Calculated properties

GeZrO3 in Pm-3m, No. 221 by MACE-MPA-0 (machine-learned potential) => formation energy from the elements -2.09 eV atom⁻¹
YAlO3 in R-3c, +1.5% uniaxial strain along [0001] by DFT-PBEsol => calculated band gap 5.07 eV
BaNb3O6 in R3m, No. 160, -0.5% uniaxial strain along [0001] by DFT-PBE => calculated band gap 0.00 eV
Ti2CN in R-3m, No. 166, +1% biaxial strain in the (0001) plane by DFT-PBEsol => unit-cell parameter a 3.032 Å, c-axis lattice parameter 14.65 Å, theoretical density 5.199 g cm⁻³, nearest-neighbor distance averaged over all atoms 2.133 Å, minimum first-shell distance around Ti 2.131 Å, longest Ti bond length in the first coordination shell 2.138 Å
Si2CGe in P-4m2, No. 115, -2% biaxial strain in the (001) plane by DFT (LDA) => density of states within about 0.2 eV of the Fermi energy 0.234 states/eV per atom, mean in-plane stress (negative in compression) -3.703 GPa
W2MoGe3Si3 in I4mm, No. 107, -2% biaxial strain in the (001) plane by DFT-PBEsol => volume 13.7 Å^3/atom
HfWCSn in R3m by DFT-PBEsol => density of states within about 0.2 eV of the Fermi energy 0.502 states/eV per atom, average electron speed at the Fermi level 4.832 10⁵ m/s
ordered Ga0.5Al1.5O3 in R-3, No. 148, +1% biaxial strain in the (0001) plane by PBE0@PBE => calculated minimum direct band gap 6.780 eV; vs observed: Ga0.5Al1.5O3 (alloy, R-3c): band gap = 7.88 eV (film, XPS energy-loss onset)